tetragonal Bi2AuCuSr4 (P4/mmm)
functional: MACE-MPA-0 (machine-learned potential)
cell volume per atom: 32.0 Å³ per atom

orthorhombic perovskite ScYO3, +0.5% uniaxial strain along [100]
functional: DFT (PBEsol)
cell volume per atom: 12.1 Å³ per atom

C18H8N4Te2 (C2/m)
functional: r2SCAN+D3(BJ)
cell volume per atom: 10.9 Å³ per atom

tetragonal CuYSi (P4/nmm), at 1.5 GPa
functional: optB88-vdW
cell volume per atom: 18.2 Å³ per atom
experimental value: CuYSi (P63/mmc) at ambient pressure: volume = 18.49 Å³/atom (diffraction)

rhombohedral Pb4GeS2Se3 (R-3m)
functional: HSE06 hybrid DFT
cell volume per atom: 26.8 Å³ per atom

orthorhombic Ni6PdIr2Fe3 (Pmm2), +2.4% biaxial strain in the (001) plane
functional: SevenNet-l3i5 (machine-learned potential)
cell volume per atom: 12.4 Å³ per atom

trigonal Nb10Si7 (P-31m)
functional: TM
cell volume per atom: 15.8 Å³ per atom

Ba2AgAuIn (Imm2), +1.2% uniaxial strain along [010]
functional: DFT (PBEsol)
cell volume per atom: 29.8 Å³ per atom

cubic Mo15Ta (Pm-3m), +1% biaxial strain in the (001) plane
functional: EAM (force field)
cell volume per atom: 15.9 Å³ per atom

trigonal VSiGe (P3112)
functional: DFT (PBEsol)
cell volume per atom: 13.3 Å³ per atom

hexagonal Sn3CuCo (P63mc)
functional: MACE-MPA-0 (machine-learned potential)
cell volume per atom: 19.9 Å³ per atom

rhombohedral PdNiCa2O6 (R3)
functional: DFT (PBEsol)
cell volume per atom: 11.7 Å³ per atom

orthorhombic NaAgBaSe2 (Cmme)
functional: DFT-LDA
cell volume per atom: 25.2 Å³ per atom

tetragonal VBiBa2N4 (P4mm)
functional: rev-vdW-DF2
cell volume per atom: 18.4 Å³ per atom

monoclinic SnAl2ZnN4 (Pm), Pm order with 46% unlike pairs
functional: DFT (PBEsol)
cell volume per atom: 11.9 Å³ per atom

HfMn2Sb2 (I4/mmm)
functional: HSEsol
cell volume per atom: 20.2 Å³ per atom

rhombohedral PbBaF6 (R-3)
functional: DFT (PBEsol)
cell volume per atom: 15.0 Å³ per atom
experimental value: PbBaF6 (R-3m): volume = 15.08 Å³/atom (diffraction)

MnPd (P4/mmm), at 6 GPa
functional: rVV10
remark: not the ground state
cell volume per atom: 14.7 Å³ per atom
experimental value: MnPd (P4/mmm) at ambient pressure: volume = 14.84 Å³/atom (diffraction)

Sr2HgGe (Pm-3m)
functional: DFT (PBEsol)
cell volume per atom: 28.8 Å³ per atom

monoclinic Al4S4TeSe (Cm)
functional: HSE06+D3
cell volume per atom: 23.0 Å³ per atom

monoclinic C8H20AuF6N4P (C2/m), at 1 GPa
functional: r2SCAN+D3(BJ)
cell volume per atom: 8.5 Å³ per atom
experimental value: C8H20AuF6N4P (C2/m) at ambient pressure: volume = 9.40 Å³/atom (90 K, diffraction)

rock-salt ScSe
functional: HSE06 hybrid DFT
cell volume per atom: 20.1 Å³ per atom
experimental value: volume = 20.09 Å³/atom (diffraction)

rhombohedral CdPb4Se2Te3 (R3m)
functional: GAM
cell volume per atom: 36.8 Å³ per atom

orthorhombic InGaPAs (Ima2)
functional: r2SCAN meta-GGA
cell volume per atom: 24.2 Å³ per atom